First-principles data

Within PBEsol, In3GaBAs5 (R3m) is found to have a volume of 24 Å³/atom. Within rMS-RPBEl, Hf2RuAl3 (P63/mmc) (remark: doubtful: it includes the strain energy of another functional's geometry) is found to have an energy of formation of -0.6 eV/atom. Within r2SCAN, Cu2NbVO6 (R3) (-4.5% axial strain along [0001] at fixed cross-section) is found to have an energy relative to the unstrained cell of 14.39 meV/atom and a uniaxial stress, positive in tension of -9.456 GPa. Within GLLB-SC, Ba2HfO4 (I4/mmm) ((110)-plane biaxial strain: +0.5%) is found to have a calculated band gap of 6.3 eV. Ti2Ag3 (I4/mmm) was studied in LDA, where its net moment equals 0.1 μB/atom. PdPt5 (C2/m) (fixed CoPt5 cell) was studied in mBEEF, where its density of states within about 0.2 eV of the Fermi level equals 1.599 states/eV per atom. NaFeAlH6 (P312) (-0.75% biaxial strain in the (0001) plane) was studied in PBEsol, where its volume equals 9 Å³/atom. Within r2SCAN, Ru3MoN2 (P3m1) is found to have an energy of formation of 0.3 eV/atom. Within MS-B86bl, half-Heusler ErPdBi is found to have a volume of 25 Å³/atom. BAs (P42/mnm) was studied in rMGGAC, where its calculated smallest direct gap equals 1.696 eV. In the lab, BAs (zinc blende, F-43m) shows a smallest direct gap of 4.12 eV (300 K, spectroscopic ellipsometry). W3MoSi8 (Cmmm) was studied in r2SCAN, where its lattice constant a equals 6.427 Å, its lattice constant b equals 15.61 Å, its lattice constant c equals 3.210 Å, its density equals 8.993 g/cm³ and its mean distance to the nearest neighbour equals 2.588 Å. Within r2SCAN, BaSrSb2O6 (Cm) is found to have a volume of 15 Å³/atom. Within r2SCAN, Sc2GeS4 (Fd-3m) is found to have an elastic constant C44 of 7.16 GPa, a Poisson's ratio (Hill average) of 0.430, a longitudinal speed of sound in a polycrystal of 4.949 km/s, a transverse speed of sound in a polycrystal of 1.729 km/s and an elastic Debye temperature of 207.2 K. Within r2SCAN, Hf4Fe3Zn (P4/mmm) is found to have a lattice constant a of 3.140 Å, a lattice constant c of 12.85 Å, a density of 12.41 g/cm³ and a mean distance to the nearest neighbour of 2.723 Å. Nb3Rh (Cmcm) was studied in r²SCAN+SOC, where its energy of formation equals -0.2 eV/atom. Within PBEsol, Fe5Ga2Al (I4/mmm) (no spin) is found to have a volume of 11 Å³/atom.